Within DFT-PBEsol, tetragonal Ba₃Bi₂N₇ (I4/mmm) is found to have a volume of 17.6 Å³ per atom.
trigonal Pt₅SSe₄Te₅ (P3m1) (under biaxial strain of +1% in the (0001) plane, other dimensions fixed) was studied in TM, where its theoretical band gap equals 0.00 eV.
rhombohedral GaAl₂B₂As₅ (R3m) was studied in DFT-r2SCAN, where its onset of strong absorption (10 per μm) equals 2.551 eV, its reflectance at 589 nm equals 32.22 %, its refractive index at 589 nm equals 3.619, its extinction coefficient at 589 nm equals 0.159, its refractive index at 193 nm equals 1.623 and its extinction coefficient at 193 nm equals 2.928.
Within PET-OMat-S (machine-learned potential), cubic VGe (P2₁3) is found to have a longitudinal speed of sound in a polycrystal of 5.734 km/s, a transverse speed of sound in a polycrystal of 2.971 km/s and an elastic Debye temperature of 405.4 K.
Within DFT-r2SCAN, Hf4CdC3 (P63/mmc) is found to have a density of 11.94 g/cm³, a mean distance to the nearest neighbour of 2.365 Å, a lattice constant a of 3.291 Å, a lattice constant c of 25.57 Å and a mean distance from the Hf site to its first shell of neighbours of 2.300 Å.
tetragonal ZrTiCoSi₂ (I-4m2) was studied in SevenNet-l3i5 (machine-learned potential) (remark: without LO-TO splitting), where its top optical phonon equals 449 cm⁻¹.
Within rev-vdW-DF2, PtTaF6 (C2/m) is found to have a theoretical band gap of 0.00 eV.
Within MS2, NbW8 (I4/mmm) is found to have a density of states within about 0.2 eV of the Fermi level of 0.396 states/eV per atom.
Within DFT-PBEsol, orthorhombic LiSb₃O₄Br₂ (Amm2) ((100) in-plane biaxial strain of -2%) is found to have a theoretical smallest direct gap of 2.571 eV.
Within DFT (LDA), tetragonal UPb (I4₁/amd) is found to have a density of states within about 0.2 eV of the Fermi level of 2.417 states/eV per atom, a mean Fermi velocity of 1.506 10⁵ m/s, a spin polarisation near the Fermi level of 61.81 % and a largest spin moment on one atom of 2.203 μB.
Within DFT-PBEsol, trigonal Sr₃HfTiMnO₉ (P3m1) (fixed Ba₃HfTiMnO₉ cell) (remark: doubtful) is found to have a mean electron mass of 0.78 electron masses.
Within DFT-PBEsol, monoclinic FeCoPd₄Ni₁₀ (C2/m) (-1% strain applied along the [010] axis) is found to have a lattice constant a of 5.548 Å, a lattice constant b of 14.84 Å, a lattice constant c of 5.119 Å, a density of 9.997 g/cm³, a mean distance to the nearest neighbour of 2.446 Å and a shortest distance from Ni to its first shell of neighbours of 2.415 Å.
Within GFN1-xTB (tight binding), rhombohedral Bi2Se3 (R-3m) (-1.5% uniaxial strain along [1-100]) is found to have a volume of 25.6 Å³ per atom. Experimentally, unstrained Bi2Se3 (R-3m) has a volume of 28.38 Å³/atom (diffraction).
Within r2SCAN+SOC, Ti5Mo (P-3m1) is found to have a density of states within about 0.2 eV of the Fermi level of 1.811 states/eV per atom.
Within DSH, monoclinic Sn₂HfF₈ (C2/m) ((001) in-plane biaxial strain of +1.5%) is found to have a theoretical band gap of 6.83 eV.
Within DFT-HSE06, rhombohedral HgIn₄As₄Te (R3m) (remark: doubtful: it includes the strain energy of another functional's geometry) is found to have an energy of formation of -0.33 eV per atom.
Cd5HgO6 (C2/m) (-0.8% biaxial strain in the (001) plane) was studied in DFT-r2SCAN, where its lattice constant a equals 5.781 Å, its lattice constant b equals 9.991 Å, its lattice constant c equals 5.865 Å, its density equals 8.925 g/cm³, its mean distance to the nearest neighbour equals 2.336 Å and its shortest distance from Cd to its first shell of neighbours equals 2.305 Å.
Within DFT-HSE06, orthorhombic Sn₂MgO₃ (Pmn2₁) ((001) in-plane biaxial strain of +1%) is found to have a theoretical band gap of 2.05 eV.
Ag2MnSeO6 (R3) was studied in DFT-r2SCAN, where its net moment equals 0.30 μB per atom.
InAl3P3N (Pmm2) was studied in DFT (LDA), where its volume equals 17.9 Å³ per atom.
Within HSE06+D3, trigonal In₄Ga₂Te₃Se₃ (P3m1) ((0001) in-plane biaxial strain of -1.2%) is found to have a lattice constant a of 4.044 Å, a lattice constant c of 26.19 Å, a density of 5.455 g/cm³, a mean distance to the nearest neighbour of 2.648 Å, a shortest distance from In to its first shell of neighbours of 2.610 Å and a longest distance from In to its first shell of neighbours of 2.789 Å.
α-GeSe (+1.5% strain applied along the [010] axis) was studied in TM (remark: doubtful), where its hole mass (harmonic mean over directions) equals 0.409 m_e.
C4H12F4O2Se2Sn2 (P-1) (at 2 GPa) was studied in r2SCAN+D3(BJ), where its lattice constant a equals 5.404 Å, its lattice constant b equals 7.388 Å, its lattice constant c equals 7.575 Å, its density equals 3.411 g/cm³, its mean distance to the nearest neighbour equals 1.407 Å and its shortest distance from O to its first shell of neighbours equals 1.714 Å.
Sr2InAg4Ga3 (P-4m2) was studied in MS0, where its refractive index at 589 nm equals 1.304, its refractive index at 193 nm equals 0.995 and its extinction coefficient at 193 nm equals 1.607.
GaBrI2 (P-1) (at 4 GPa) was studied in rev-vdW-DF2, where its volume equals 30.5 Å³ per atom.
Within PET-OMat-S (machine-learned potential), monoclinic Tl₂CaMn₂Te₄ (C2/m) is found to have a bulk modulus of 19 GPa.
wurtzite AlSb was studied in revTPSS, where its volume equals 29.5 Å³ per atom. As measured, AlSb (F-43m) has a volume of 28.86 Å³/atom (diffraction).
tetragonal Sc₅Rh₄Cu (P4/mmm) (strained +4.5% in shear between [100] and [001]) was studied in optPBE-vdW, where its density of states within about 0.2 eV of the Fermi level equals 0.455 states/eV per atom, its energy relative to the unstrained cell equals 5.459 meV/atom and its shear stress equals 2.324 GPa.
Within DFT-HSE06, rhombohedral Rh₂RuAl₄ (R3m) is found to have a theoretical band gap of 0.00 eV.
trigonal SnGe₈Si₃ (P3m1) was studied in DFT-HSE06, where its theoretical band gap equals 0.21 eV.
rhombohedral Ba₄Zn₂Al (R-3m) was studied in r2SCAN+SOC (remark: doubtful: it includes the strain energy of another functional's geometry), where its energy of formation equals -0.11 eV per atom.
Within DFT-r2SCAN, tetragonal TaMoNi₁₂Ga₂ (I4/mmm) is found to have a volume of 11.4 Å³ per atom.